Computed values

Na2SeO (P-6m2) was studied in PET-MAD-S 1.6 (machine-learned potential), where its cell volume per atom equals 18.8 Å³ per atom.

γ-P$_{3}$N$_{5}$ (#44) ((001) biaxial strain, ε = -2.4%) was studied in LDA, where its lattice parameter a equals 2.547 Å, its cell parameter along the b axis equals 12.50 Å, its c-axis lattice parameter equals 4.392 Å, its volumetric mass density equals 3.871 g/cc, its average nearest-neighbor distance ⟨d$_{NN}$⟩ equals 1.655 Å and its minimum first-shell coordination distance d$_{min}$ of N equals 1.566 Å. In the lab, P3N5 (Imm2) shows a = 2.617 Å (powder, synchrotron XRD, on the paper's own axes). In the lab, unstrained P3N5 (γ, Imm2) shows a density of 3.65 g/cm³.

Within PET-OMAD-S (machine-learned potential), cubic SnLiMg (#216) is found to have a Voigt–Reuss–Hill shear modulus of 11.99 GPa, a Young's modulus E in the Hill approximation of 32.32 GPa, an elastic stiffness c11 of 51.53 GPa, an elastic stiffness c12 of 27.47 GPa, an elastic stiffness c44 of 11.96 GPa and a Voigt-Reuss-Hill Poisson ratio ν$_{VRH}$ of 0.348.

B1 CsBr was studied in GGA-PBEsol, where its cell volume per atom equals 46.5 Å³ per atom.

tetragonal ThSbTe (#129) was studied in GGA-PBEsol (remark: without LO-TO splitting), where its top zone-centre optical mode equals 155 cm⁻¹.

Within LDA, ordered InGa₀.₅Al₀.₅O₃ (P-6m2, no. 187) ([11-20] axis strained by +3%, remaining dimensions unchanged) is found to have a theoretical E$_{g}$^dir of 2.114 eV.

Sn2InTaO6 (P4/mmm) was studied in r2SCAN+rVV10 (remark: without LO-TO splitting), where its top zone-centre optical mode equals 785 cm⁻¹.

Within HSE06@PBE, Rb5PH2 (P4/mmm) is found to have a theoretical band gap E$_{g}$ of 1.00 eV.

Hf2NbMoN4 (P-6m2) (-0.5% biaxial strain in the (0001) plane) was studied in GGA-PBEsol, where its strain along the (0001) plane normal equals 0.330 %.

rhombohedral PbGeSTe (#160) was studied in PET-OMat-S (machine-learned potential), where its Voigt–Reuss–Hill shear modulus equals 16.24 GPa, its Young's modulus E in the Hill approximation equals 41.27 GPa, its elastic stiffness c11 equals 66.90 GPa, its elastic stiffness c12 equals 21.59 GPa, its elastic stiffness c13 equals 20.20 GPa and its elastic stiffness c33 equals 31.49 GPa.

Na6Cl5I (Cmmm) was studied in PET-MAD-S 1.6 (machine-learned potential), where its Voigt–Reuss–Hill shear modulus equals 14.47 GPa and its Young's modulus E in the Hill approximation equals 36.43 GPa.

Within GGA-PBE, face-centered cubic Pt is found to have a bulk modulus K of 249 GPa. In experiments on it, the bulk modulus is 278.3 GPa (300 K).

2H-WSe$_{2}$ ((0001) biaxial strain, ε = -1.5%) was studied in GFN1-xTB (tight binding), where its theoretical E$_{g}$^dir equals 2.080 eV. When unstrained WSe2 (2H, P63/mmc) is measured, the smallest direct gap is 1.73 eV.

monoclinic AlScGaInO$_{6}$ (#8) (P = 7.5 GPa) was studied in WC, where its theoretical band gap E$_{g}$ equals 2.80 eV.

Within PBE+D3(BJ), Ga2AlN3 (P63mc) (remark: doubtful: it includes the strain energy of another functional's geometry) is found to have a formation energy of -0.86 eV atom⁻¹.

rhombohedral SbScSe$_{2}$Te (#160) was studied in PBE+D3(BJ), where its cell volume per atom equals 26.2 Å³ per atom.

trigonal Mg$_{8}$S$_{7}$Se (#156) (uniaxial strain ∥ [1-100]: -0.5%) was studied in GGA-PBE, where its lattice parameter a equals 4.044 Å, its c-axis lattice parameter equals 26.43 Å, its volumetric mass density equals 2.201 g/cc, its average nearest-neighbor distance ⟨d$_{NN}$⟩ equals 2.470 Å, its minimum first-shell coordination distance d$_{min}$ of Mg equals 2.460 Å and its first-shell Mg bond distance (max.) equals 2.594 Å.

rhombohedral Bi$_{2}$Te$_{2}$Se (#166) ((0001) biaxial strain, ε = -2%) was studied in PET-OMat-S+D3(BJ) (machine-learned potential), where its energy relative to the unstrained structure equals 3.970 meV/atom and its mean in-plane stress (negative in compression) equals -0.993 GPa.

Within SevenNet-0 (machine-learned potential), orthorhombic CdNaSb (#62) ((100) biaxial strain, ε = +1.2%) is found to have a cell volume per atom of 28.3 Å³ per atom.

Within PW91, 2H-SiGe is found to have a min. optical phonon freq. at Γ (imag. as negative) of 70.68 cm⁻¹.

Within GFN1-xTB (tight binding), rhombohedral SnSi$_{7}$ (#146) is found to have a cell volume per atom of 20.5 Å³ per atom.

Within GGA-PBE, orthorhombic SnAgCa$_{2}$ (#38) is found to have an electronic DOS in a window of about ±0.2 eV centered on the Fermi energy of 0.480 states/eV per atom and an average band velocity magnitude at E$_{F}$ of 4.329 10⁵ m/s.

rhombohedral InScN$_{2}$ (#166) was studied in r²SCAN, where its mean clamped-ion dielectric constant equals 8.079.

LaRu3Si2 (P6/mmm) (+2.4% biaxial strain in the (0001) plane, other dimensions held) was studied in PET-OMAD-S (machine-learned potential), where its energy relative to the unstrained structure equals 21.66 meV/atom and its mean in-plane stress (negative in compression) equals 8.099 GPa.

orthorhombic TiPbO$_{3}$ (#38) was studied in GGA-PBEsol, where its min. optical phonon freq. at Γ (imag. as negative) equals 54.19 cm⁻¹, its mean clamped-ion dielectric constant equals 7.540 and its n$_{∞}$ (orientational average) equals 2.746. In the lab, TiPbO3 (P4mm) shows an electronic permittivity of 7 (300 K). In the lab, TiPbO3 (tetragonal, P4mm) shows a refractive index of 2.75 (at 589 nm).

Ta2Si3C2Ge3 (R3m) was studied in GGA-PBE, where its formation energy equals 0.32 eV atom⁻¹.

Within GGA-PBE, orthorhombic Zn$_{5}$SSe$_{3}$Te (#44) ((001) biaxial strain, ε = -1.6%) is found to have an energy relative to the unstrained structure of 2.922 meV/atom and a mean in-plane stress (negative in compression) of -1.242 GPa.

rhombohedral GeSi$_{4}$C$_{5}$ (#160) (at the lattice parameters of SnSi$_{4}$C$_{5}$) was studied in HSE06+D3(BJ)-ATM, where its theoretical band gap E$_{g}$ equals 2.10 eV.

rhombohedral Zr$_{5}$C$_{2}$N$_{3}$ (#166) was studied in PET-OMat-S (machine-learned potential) (remark: without LO-TO splitting), where its top zone-centre optical mode equals 614 cm⁻¹.

Within GGA-PBEsol, cubic CSiO$_{4}$ (#216) is found to have a cell volume per atom of 13.3 Å³ per atom.

Within GGA-PBEsol, orthorhombic CSi$_{3}$O$_{8}$ (#65) is found to have a hole effective mass (harmonic mean over directions) of 1.337 m₀, a Voigt–Reuss–Hill shear modulus of 125.8 GPa, a Young's modulus E in the Hill approximation of 322.6 GPa, a Voigt-Reuss-Hill Poisson ratio ν$_{VRH}$ of 0.282 and a longitudinal acoustic velocity (polycrystalline average) of 10.01 km s⁻¹.

Y2Sc3Al2InN8 (Pmm2) was studied in GGA-PBE, where its cell volume per atom equals 11.9 Å³ per atom.